Calculated properties

Ag5Al4 (C2/m) / DFT-r2SCAN / shortest Ag–Al bond length: 2.72 Å
Hf4CuSnC2 (P-6m2, #187) / DFT-r2SCAN / shortest Hf–C bond length: 2.26 Å / shortest Hf–Cu bond length: 2.79 Å / shortest Hf–Sn bond length: 3.06 Å
FrMnAs (P4/nmm, #129) / r2SCAN+rVV10 / valence-band hole effective mass within the ab plane: 0.61 m₀
Ca4PBr5 (C2/m, #12) / r2SCAN with spin–orbit coupling / valence-band spin-splitting energy: 0.00 meV / linear-in-k valence-band spin-splitting parameter: 0.00 eV Å / conduction-band spin splitting Δc: 0.00 meV / conduction-band spin-splitting coefficient α: 0.00 eV Å
HfZr2AgN (P4/mmm, #123) / DFT-r2SCAN / avg. Im ε_inter for λ from 800 to 2500 nm: 18
Ba2RhIr3Sn4 (P-4m2, #115) / DFT-r2SCAN / shortest Ir–Sn bond length: 2.67 Å / shortest Rh–Sn bond length: 2.67 Å / shortest Ba–Sn bond length: 3.54 Å
Rb2NiBr6 (Fm-3m) / r2SCAN+U+rVV10 / CIE L*: 43 / CIE a*: -16 / CIELAB b*: -11 / C*: 20
AgSF (P-1, #2) / DFT-r2SCAN / mean Bader effective charge QB of Ag: 0.79 e / mean Bader effective charge QB of S: -0.04 e / mean Bader effective charge QB of F: -0.76 e
TaIrAl (I4mm, #107) / DFT-r2SCAN / orbital-resolved DOS at EF for Ta 5d (eV⁻¹ per Ta atom): 1.00 / orbital-resolved DOS at EF for Ir 5d (eV⁻¹ per Ir atom): 0.38 / orbital-resolved DOS at EF for Al 3p (eV⁻¹ per Al atom): 0.15
ZrTi2Pt9 (P4/mmm, #123) / DFT-r2SCAN / volume: 15 Å³ per atom
PtRhO2 (R-3m, #166) / DFT-r2SCAN / volume: 12 Å³ per atom
Ga2TaSbO8 (Cmmm, #65) / DFT-r2SCAN / energy offset between the first and second valence bands: 0.40 eV
RhSnTe (P2_1/c, #14) / DFT-r2SCAN / density-of-states mass of conduction electrons: 0.69 m₀ / NC (300 K): 1.4e+19 cm^-3 / CB1–CB2 separation: 0.00 eV / mh*: 0.30 m₀ / DOS effective mass m*_DOS (holes): 0.44 m₀ / NV (300 K): 7.4e+18 cm^-3
CaLaPdGa (Amm2, #38) / DFT-r2SCAN / mean Bader effective charge QB of Ca: 1.32 e / mean Bader effective charge QB of La: 1.31 e / mean Bader effective charge QB of Pd: -1.53 e / mean Bader effective charge QB of Ga: -1.10 e
CaMoO4 (C2/m, #12) / DFT-HSE06 / theoretical Eg^dir: 5.52 eV / theoretical energy gap including spin-orbit interaction: 5.52 eV [observed: CaMoO4 (I41/a): band gap 3.87 eV (powder, optical band gap)]
La3Ga4Si6 (P-3m1, #164) / DFT-r2SCAN / unscreened free-electron (Drude) plasma energy: 3.68 eV / lowest of the three principal unscreened plasma energies: 1.47 eV / lowest plasmon excitation energy: 14.28 eV / solar-weighted absorptance of an optically thick sample: 45 % / visible light transmittance of a 10 nm film: 25 % / width of the hyperbolic frequency range: 0.00 eV